{"compound": "hexagonal NbRuSi", "space_group": "P6̄m2", "system": "+2% biaxial strain in the (10-10) plane", "method": "GGA-PBEsol", "volume [Å³/atom]": 15}
{"compound": "MnPtO3", "space_group": "R-3", "method": "HSE", "calculated band gap [eV]": 3.0}
{"compound": "tetragonal InTiPt₆", "space_group": "P4/mmm", "method": "GGA-PBEsol", "lowest optical phonon at the zone centre (negative if imaginary) [cm⁻¹]": 79.59, "resistivity from phonons at 300 K (in the basal plane) [μΩ cm]": 25.42, "resistivity from phonons at 300 K (along c) [μΩ cm]": 25.43, "electron-phonon coupling constant λ": 0.219, "electrons' mean free path at 300 K [nm]": 8.029}
{"compound": "cubic ScAgCuGa", "space_group": "F4̄3m", "method": "vdW-DF-cx", "remark": "doubtful: it includes the strain energy of another functional's geometry", "energy of formation [eV/atom]": -0.3}
{"compound": "triclinic Pd₄AuAl", "space_group": "P1̄", "method": "MACE-MPA-0 (machine-learned potential)", "volume [Å³/atom]": 16}
{"compound": "monoclinic Ba₂BiTaO₆", "space_group": "C2/m", "method": "HSEsol", "calculated band gap [eV]": 3.5, "experiment": "Ba2BiTaO6 (R-3): band gap 3.2 eV (film, 40 nm, optical absorption)"}
{"compound": "orthorhombic Mg₂GeO₄", "space_group": "Cmc2₁", "method": "LDA", "mean electron mass [m_e]": 0.33}
{"compound": "tetragonal NaLiTeO₄", "space_group": "I4̄", "method": "B3LYP", "lowest optical phonon at the zone centre (negative if imaginary) [cm⁻¹]": 143.7}
{"compound": "Ru2CoAl3", "space_group": "P-3m1", "method": "r²SCAN", "resistivity from phonons at 300 K (in the basal plane) [μΩ cm]": 8.317, "resistivity from phonons at 300 K (along c) [μΩ cm]": 8.748, "electron-phonon coupling constant λ": 0.223, "electrons' mean free path at 300 K [nm]": 12.29}
{"compound": "SrCaCu2", "space_group": "Amm2", "method": "PET-OMat-S (machine-learned potential)", "bulk modulus [GPa]": 31}
{"compound": "trigonal Hf₂TiGeC₄", "space_group": "P3m1", "method": "r²SCAN", "remark": "without LO-TO splitting", "top optical phonon [cm-1]": 755}
{"compound": "Cs4Na2AsP", "space_group": "P-6m2", "method": "M08-HX", "calculated band gap [eV]": 2.1}
{"compound": "trigonal K₂CuIrH₆", "space_group": "P3̄m1", "system": "+0.5% biaxial strain in the (0001) plane", "method": "MACE-MPA-0+D3(BJ) (machine-learned potential)", "remark": "without LO-TO splitting", "top optical phonon [cm-1]": 1898}
{"compound": "rhombohedral W₂C", "space_group": "R3̄m", "method": "GAM", "density of states within about 0.2 eV of the Fermi level [states/eV per atom]": 0.421, "mean Fermi velocity [10⁵ m/s]": 6.412, "Drude plasma energy (mean over directions) [eV]": 6.460, "Drude plasma energy (in the basal plane) [eV]": 6.867, "Drude plasma energy (along c) [eV]": 5.559, "resistivity times mean free path, ρλ (mean over directions) [10⁻¹⁶ Ω m²]": 8.328}
{"compound": "Ba2CuIrGe6", "space_group": "Amm2", "method": "MACE-MPA-0 (machine-learned potential)", "bulk modulus [GPa]": 62}
{"compound": "monoclinic SnSi₄GeC₄", "space_group": "Cm", "method": "GGA-PBEsol", "density of states within about 0.2 eV of the Fermi level [states/eV per atom]": 0.088}
{"compound": "orthorhombic Ta₃P₅", "space_group": "Cmcm", "system": "+3% biaxial strain in the (010) plane", "method": "PET-MAD-S 1.6 (machine-learned potential)", "remark": "without LO-TO splitting", "top optical phonon [cm-1]": 447}
{"compound": "tetragonal Y₃PdAg₂", "space_group": "P4/mmm", "method": "HSE", "lowest optical phonon at the zone centre (negative if imaginary) [cm⁻¹]": 55.71}
{"compound": "monoclinic AlIn₃Ga₂As₂P₄", "space_group": "C2", "method": "HSE", "highest zone-centre vibration of the computed cell [cm⁻¹]": 409.9, "energy of mixing from In2GaAsP2 and Al2GaAsP2 in the I-4m2 structure [meV/atom]": 2.842}
{"compound": "rhombohedral B₂PN", "space_group": "R3m", "method": "r²SCAN", "volume [Å³/atom]": 9}
{"compound": "orthorhombic Fr₄Br₃I", "space_group": "Cmmm", "method": "HSE", "remark": "doubtful", "hole mass (harmonic mean over directions) [m_e]": 2.075}
{"compound": "rhombohedral RuCu₄", "space_group": "R3̄m", "method": "PBEsol+SOC", "density of states within about 0.2 eV of the Fermi level [states/eV per atom]": 0.698}
{"compound": "tetragonal Mg₂Zn₃S₅", "space_group": "I4̄m2", "method": "WC", "volume [Å³/atom]": 21}
{"compound": "cubic RuAl₃", "space_group": "Pm3̄n", "method": "SOGGA11", "lowest optical phonon at the zone centre (negative if imaginary) [cm⁻¹]": 111.7}
{"compound": "BeZn3S3Se", "space_group": "R3m", "method": "PET-OMat-S+D3(BJ) (machine-learned potential)", "shear modulus (Hill average) [GPa]": 37.40, "Young's modulus (Hill average) [GPa]": 96.59, "elastic constant C11 [GPa]": 134.9, "elastic constant C12 [GPa]": 51.48, "elastic constant C13 [GPa]": 44.32, "elastic constant C33 [GPa]": 144.3}
{"compound": "orthorhombic TaNi₅", "space_group": "Cmmm", "method": "r2SCAN+rVV10", "energy of formation [eV/atom]": -0.2}
{"compound": "trigonal RbSnAs", "space_group": "P3m1", "method": "r²SCAN", "density [g/cm³]": 4.556, "mean distance to the nearest neighbour [Å]": 2.969, "lattice constant a [Å]": 4.179, "lattice constant c [Å]": 6.728, "mean distance from the Rb site to its 3 nearest neighbours [Å]": 3.420}
{"compound": "hexagonal GeSiC₂", "space_group": "P6̄m2", "system": "+0.5% uniaxial strain along [11-20]", "method": "GFN1-xTB (tight binding)", "energy relative to the unstrained cell [meV/atom]": 0.428, "uniaxial stress, positive in tension [GPa]": 1.508}
{"compound": "cubic KNaCdSn", "space_group": "F4̄3m", "method": "GGA-PBEsol", "density of states within about 0.2 eV of the Fermi level [states/eV per atom]": 0.127, "shear modulus (Hill average) [GPa]": 14.79, "Young's modulus (Hill average) [GPa]": 37.39, "elastic constant C11 [GPa]": 45.42, "elastic constant C12 [GPa]": 16.95, "elastic constant C44 [GPa]": 15.17}
{"compound": "monoclinic Mg₂ZnCdTe₄", "space_group": "Pm", "method": "B1WC", "calculated band gap [eV]": 2.4}
{"compound": "cubic Li₄MgZn₃As₄", "space_group": "P4̄3m", "method": "PBEsol+D3(BJ)", "hole mass (harmonic mean over directions) [m_e]": 0.146}
{"compound": "Ta3N2", "space_group": "R-3c", "method": "HSE", "remark": "without LO-TO splitting", "top optical phonon [cm-1]": 642}